{"formula": "RbFe₂S₃", "sg": "Cmcm", "case": "+1.6% uniaxial strain parallel to [100]", "xc": "r2SCAN", "average DOS within approximately ±0.4 eV of the Fermi level [states/eV per atom]": 0.570, "spin polarisation near the Fermi level [%]": 44.55, "largest on-site spin moment [Bohr magnetons]": 2.276}
{"formula": "CSi3", "sg": "P3m1", "case": "-2.4% uniaxial strain along [0001]", "xc": "GFN1-xTB (tight binding)", "average DOS within approximately ±0.2 eV of the Fermi level [states/eV per atom]": 0.031, "energy difference ΔE with respect to the unstrained lattice [meV atom⁻¹]": 7.304, "uniaxial stress (+ tensile, − compressive) [GPa]": -6.002}
{"formula": "FeCl₂", "sg": "R3̄m", "xc": "r²SCAN+rVV10", "remark": "doubtful: it includes the strain energy of another functional's geometry", "ΔH_f [eV/atom]": -1.11, "measured": "formation enthalpy -341.8 kJ/mol (lawrencite, 298 K)"}
{"formula": "In₂Al₂NSb₃", "sg": "Pmm2", "xc": "PBE", "average DOS within approximately ±0.2 eV of the Fermi level [states/eV per atom]": 0.215}
{"formula": "HgPbO₃", "sg": "R32", "case": "ε_biax = +2% in the (0001) plane", "xc": "r2SCAN", "mean atomic volume [Å3/atom]": 14.9}
{"formula": "rock-salt CaTe", "xc": "PBE", "ΔH_f [eV/atom]": -1.64, "measured": "formation enthalpy -272.1 kJ/mol"}
{"formula": "MgGeO2", "sg": "P4/nmm", "xc": "rev-vdW-DF2", "min. optical phonon freq. at Γ (imag. as negative) [cm-1]": -169.7}
{"formula": "HfTeO₄", "sg": "Cmmm", "xc": "MACE-MPA-0 (machine-learned potential)", "ΔH_f [eV/atom]": -2.33}
{"formula": "Ta2Al3C4", "sg": "P63/mmc", "xc": "r2SCAN", "remark": "doubtful: it includes the strain energy of another functional's geometry", "ΔH_f [eV/atom]": -0.41}
{"formula": "Ba3Ru2CoO9", "sg": "P-3m1", "xc": "r2SCAN", "largest on-site spin moment [Bohr magnetons]": 2.750}
{"formula": "CuAu-I AlInAs₂", "case": "ε_biax = -1.2% in the (001) plane", "xc": "MACE-MPA-0 (machine-learned potential)", "energy difference ΔE with respect to the unstrained lattice [meV atom⁻¹]": 1.630, "mean in-plane stress σ_∥ (positive = tensile) [GPa]": -0.828}
{"formula": "MnP-type FeP", "sg": "Pnma", "xc": "r²SCAN+rVV10", "largest on-site spin moment [Bohr magnetons]": 1.216, "measured": "ordered moment 0.4 μB (for Fe, roughly, by neutron diffraction)"}
{"formula": "PbTi₂SnO₆", "sg": "Fm3̄m", "xc": "PBE+U", "calculated E_g^dir [eV]": 1.838}
{"formula": "delafossite CuAlO₂", "sg": "R3̄m", "xc": "PBE+D3(BJ)", "remark": "without LO-TO splitting", "ω_max(Γ) [cm-1]": 750, "measured": "highest zone-centre phonon 767 cm⁻¹ (delafossite, powder, Raman spectroscopy)"}
{"formula": "BaPd₂As₂", "sg": "P4/mmm", "xc": "PBEsol", "average DOS within approximately ±0.2 eV of the Fermi level [states/eV per atom]": 0.481}
{"formula": "Na4Au2CSe", "sg": "Amm2", "xc": "PW91", "remark": "doubtful", "average DOS within approximately ±0.2 eV of the Fermi level [states/eV per atom]": 0.057}